{"compound": "TaWCN", "space_group": "#160", "system": "uniaxial strain ε = +3% along [0001]", "method": "DFT-PBEsol", "mean lateral strain ε_lat [%]": -0.793}
{"compound": "hcp Ru", "system": "under an applied pressure of 4 GPa", "method": "PET-MAD-S 1.6 (machine-learned potential)", "remark": "without LO-TO splitting", "highest Γ-point phonon frequency [cm-1]": 239}
{"compound": "Hf2ZrCN2", "space_group": "C2/m", "system": "C2/m order", "method": "DFT-PBEsol", "volume [Å³ per atom]": 11.8}
{"compound": "Sr2ZrGeO6", "space_group": "#225", "method": "DFT-PBEsol", "volume [Å³ per atom]": 12.4}
{"compound": "SrPd2Sb2", "space_group": "I4/mmm", "system": "at 8 GPa", "method": "DFT-PBE", "volume [Å³ per atom]": 22.5}
{"compound": "L12 NaPb3", "method": "DFT-PBEsol", "theoretical density [g/cm3]": 9.435, "mean distance to the closest neighbouring atom [Å]": 3.423, "lattice constant a [Å]": 4.841, "average of the 12 shortest interatomic distances from the Na site [Å]": 3.423, "measured": "a = 4.87 Å (L1_2)"}
{"compound": "Ba2CoB2O6", "space_group": "#12", "method": "PBE+U", "formation energy per atom [eV per atom]": -2.81}
{"compound": "AgIn", "space_group": "Pm-3m", "method": "SCAN", "remark": "doubtful: it includes the strain energy of another functional's geometry", "energy relative to the P4mm phase [meV atom⁻¹]": 45.89}
{"compound": "Zn4SSe2Te", "space_group": "#25", "system": "uniaxial strain ε = +1% along [100]", "method": "vdW-DF-cx", "volume [Å³ per atom]": 23.2}
{"compound": "O3-NaScO2", "system": "(0001) plane strained biaxially by +3%", "method": "rSCAN", "E_strained − E_unstrained [meV atom⁻¹]": 20.73, "average in-plane normal stress (+ tensile, − compressive) [GPa]": 9.260}
{"compound": "HfZr2CN2", "space_group": "#5", "system": "C2 site ordering, fraction of unlike pairs = 50%", "method": "DFT (LDA)", "theoretical band gap [eV]": 0.00}
{"compound": "ilmenite-type MgGeO3", "space_group": "R-3", "system": "at 2.5 GPa", "method": "DFT (LDA)", "volume [Å³ per atom]": 9.4, "measured": "MgGeO3 (R-3) at ambient pressure: volume = 9.67 Å³/atom (diffraction)"}
{"compound": "Fe3CoB4", "space_group": "#44", "system": "uniaxial strain ε = -0.5% along [100]", "method": "DFT-PBE", "lattice constant a [Å]": 2.910, "b [Å]": 2.948, "c-axis length [Å]": 14.86, "theoretical density [g/cm3]": 7.026, "mean distance to the closest neighbouring atom [Å]": 1.961, "shortest B–X distance (X in the first shell) [Å]": 1.797}
{"compound": "Ti2GaAl", "space_group": "Cmmm", "system": "+1.5% uniaxial strain along [010]", "method": "DFT-PBE", "remark": "without LO-TO splitting", "highest Γ-point phonon frequency [cm-1]": 324}
{"compound": "In2Te5", "space_group": "#87", "method": "PET-OMat-S+D3(BJ) (machine-learned potential)", "C44 [GPa]": 13.58, "νH": 0.230, "longitudinal wave speed cL in a polycrystal [km/s]": 2.728, "vt (polycrystal) [km/s]": 1.615, "ΘD (elastic) [K]": 165.2}
{"compound": "Zn2In2S5", "system": "sheet, +1% biaxial strain in its plane", "method": "DFT-PBE", "remark": "doubtful", "work function [eV]": 3.97}
{"compound": "HfTi3O8", "space_group": "C222", "method": "revPBE", "remark": "doubtful", "hole conductivity effective mass (directional harmonic mean) [m₀]": 2.522}
{"compound": "SiGe2N4", "space_group": "#11", "system": "under an applied pressure of 12 GPa", "method": "WC", "theoretical band gap [eV]": 3.45}
{"compound": "BaSb2", "space_group": "#191", "method": "DFT-PBEsol", "theoretical density [g/cm3]": 6.090, "mean distance to the closest neighbouring atom [Å]": 3.215, "lattice constant a [Å]": 5.117, "c-axis length [Å]": 4.579, "average of the 3 shortest interatomic distances from the Sb site [Å]": 2.954}
{"compound": "Sb2Te3", "space_group": "R-3m", "system": "+1% biaxial strain in the (0001) plane", "method": "PET-MAD-S 1.6+D3(BJ) (machine-learned potential)", "E_strained − E_unstrained [meV atom⁻¹]": 1.186, "average in-plane normal stress (+ tensile, − compressive) [GPa]": 0.564}
{"compound": "K2AgVSe4", "space_group": "Fddd", "method": "SevenNet-0 (machine-learned potential)", "volume [Å³ per atom]": 30.5, "measured": "volume = 28.67 Å³/atom (diffraction)"}
{"compound": "W6ZnSiSe6", "space_group": "P-6", "system": "+2.25% uniaxial strain along [0001]", "method": "DFT-PBE", "volume [Å³ per atom]": 19.7}
{"compound": "Sn4C3Ge", "space_group": "#38", "method": "PET-OMAD-S (machine-learned potential)", "G_VRH [GPa]": 51.57, "Young's modulus (Voigt–Reuss–Hill average) [GPa]": 131.4, "νH": 0.274, "empirical Vickers hardness estimate [GPa]": 7.787, "longitudinal wave speed cL in a polycrystal [km/s]": 5.061, "vt (polycrystal) [km/s]": 2.823}
{"compound": "Cd2PbSSe2", "space_group": "#119", "method": "DFT-PBE", "volume [Å³ per atom]": 31.7}